cubic antiperovskite Ba<sub>3</sub>OSn, pressurized to 2 GPa | MACE-MPA-0 (machine-learned potential) | volume: 31.7 Å³/atom; vs measured: Ba3OSn (Pm-3m) at ambient pressure: volume = 32.34 Å³/atom (diffraction)
AsMnMo in P-43m, No. 215 | GGA-PBEsol | volume: 15.1 Å³/atom